Task: estimate the GGA-PBEsol result for monoclinic copper germanium sulphide in Cc (biaxial ε_∥ = -0.75%, (001) plane).
Answer: V/N 17.8 Å³/atom

As measured, unstrained CdS (P63mc) has a volume of 25.12 Å³/atom (diffraction).
Task: estimate the r²SCAN result for wurtzite CdS in P63mc (-1% uniaxial strain along [0001]).
Answer: V/N 25.3 Å³/atom

Q: What does HSE give for Li2Ba2ZrS5 in C2/m (biaxial ε_∥ = +0.5%, (001) plane)?
A: The computed min. direct gap is 2.217 eV.

Task: estimate the MS0 result for InB4P4Sb in I-4.
Answer: electron band mass 0.36 m0

Q: What does GGA-PBEsol give for MnGeF6 in P-1?
A: The incompressibility is 19 GPa.

Q: What does DD-RSH-CAM give for RbKAuAs in Ama2 (at 3 GPa)?
A: The computed E_gap is 1.99 eV.

Experiment gives unstrained RuAs2 (Pnnm) a thermal conductivity of 16 W/(m K) (polycrystal, 295 K, laser flash).
Task: estimate the r²SCAN result for marcasite-type ruthenium diarsenide ([001] axis strained uniaxially by +2%).
Answer: lowest q = 0 optical phonon frequency ν_opt (minus sign if imaginary) 133.0 cm-1, direction-averaged lattice contribution to the thermal conductivity at room temperature 32.95 W/m·K and isotropic average of the lattice thermal conductivity tensor at room temperature in the absence of isotopic disorder 36.09 W/m·K

Task: estimate the TM result for In2AlP2As in P3m1.
Answer: E_f -0.25 eV atom⁻¹

Task: estimate the r²SCAN result for Al8P4As3Sb in P3m1 ([11-20] axis strained uniaxially by -0.75%).
Answer: lattice parameter along the a axis 3.976 Å, unit-cell edge length c 26.23 Å, ρ 3.190 g/cm^3, mean distance to the closest neighbouring atom 2.411 Å, shortest center-to-vertex distance in the Sb coordination polyhedron 2.551 Å and longest Sb bond length in the first coordination shell 2.652 Å

Task: estimate the GGA-PBEsol result for CaBe3 in P63/mmc (remark: doubtful: the cell and its end members may not have kept one structure).
Answer: ΔH_mix from the P63/mmc end members Be and Ca 239.0 meV per atom

Task: estimate the GGA-PBEsol result for Cd2ThS4 in Cmmm.
Answer: computed E_gap 0.00 eV

Q: What does GGA-PBEsol give for Sr2BiCl2 in I4/mmm?
A: The incompressibility is 30 GPa.

Q: What does optB88-vdW give for Ba2HFBr2 in P-4m2?
A: The hole conductivity effective mass (directional harmonic mean) is 1.843 m0, the G_Hill is 19.15 GPa, the E_VRH is 49.61 GPa, the elastic tensor component C11 is 68.03 GPa and the elastic tensor component C12 is 25.71 GPa.

Q: What does HSE give for InGaAl2Sb4 in Amm2?
A: The computed E_gap is 0.80 eV.

Q: What does GGA-PBEsol give for VZnAl2 in I-4m2?
A: The lowest q = 0 optical phonon frequency ν_opt (minus sign if imaginary) is 177.1 cm-1.

Q: What does LDA give for tin monocarbide (SnC) in Imm2?
A: The lowest q = 0 optical phonon frequency ν_opt (minus sign if imaginary) is 105.4 cm-1.